First-principles data

Ti3GaCN (space group P-3m1, No. 164) by hybrid DFT (HSE06) => DOS near E_F (about ±0.4 eV) 0.328 states/eV per atom
Ge2Si5C5Sn2 (space group R3m, No. 160), neutral Ge_Sn (site 1 of 2), periodic cell with 42 atoms by hybrid DFT (HSE06) => DOS near E_F (about ±0.4 eV) 0.106 states/eV per atom
V2O5 (space group C2/m, No. 12) by r²SCAN+D3(BJ) => mean atomic volume 12.4 A^3/atom [measured: volume 12.42 Å³/atom (diffraction)]
CaZnAsCl (space group R-3m, No. 166) by DFT-LDA => lowest zone-centre optic mode frequency (negative when imaginary) 47.80 cm-1
CdHg2S2Se (space group Cmc21, No. 36), Te_S, 1-in-12 replacement by DFT (r2SCAN) => lattice parameter a 12.79 Å, b 7.383 Å, length of lattice vector c 6.973 Å, average of the 4 shortest interatomic distances from the doping site 2.784 Å, per-atom volume change ΔV/V_0 1.809 %
Y4Ni4Ga (space group C2/m, No. 12) by r²SCAN+rVV10 => DOS near E_F (about ±0.4 eV) 0.796 states/eV per atom
TlCr5S8 (space group C2/m), neutral Cr vacancy (site 2 of 3), 28-atom cell by HSEsol (remark: not the ground state; doubtful) => theoretical maximum gap around the Fermi energy 0.755 eV, theoretical energy separation between the highest filled and lowest empty states 0.090 eV
PtAuGa2 (space group Pmc21, No. 26) by WC => DOS near E_F (about ±0.4 eV) 0.278 states/eV per atom
Ba6Au3AsP2 (space group Immm, No. 71) by SOGGA11 => enthalpy of formation -0.86 eV atom⁻¹
HfZr2N (space group Cmc21, No. 36), neutral V_N, periodic cell with 32 atoms by N12 => DOS near E_F (about ±0.4 eV) 0.737 states/eV per atom
Ga2STe2 (space group Imm2, No. 44), neutral S_Te, 35-atom cell, chemical potentials of the pure elements by PET-OMat-S (machine-learned potential) => ΔE_f -0.40 eV
Ir2PdSn4 (space group R-3m, No. 166) by OFR2 => DOS near E_F (about ±0.4 eV) 0.430 states/eV per atom
Ba2Pd6CuP (space group R-3m, No. 166), (10-10)-oriented surface, film thickness 7.8 Å by DFT (r2SCAN) => specific surface energy 0.95 J m⁻²
YScCr2O8 (space group I-4m2, No. 119), (100)-oriented surface, film thickness 10.4 Å by DFT-LDA => net magnetization 0.16 μB/atom
α-CuI2O6, N_O (site 3 of 6), 1-in-24 replacement by hybrid DFT (HSE06) (remark: doubtful) => theoretical maximum gap around the Fermi energy 2.542 eV
MoCrPt14 (space group P4/mmm, No. 123), neutral Cr_Pt (site 3 of 5), 32-atom cell, chemical potentials of the pure elements by BEEF-vdW (remark: doubtful: it includes the strain energy of another functional's geometry) => ΔE_f -0.61 eV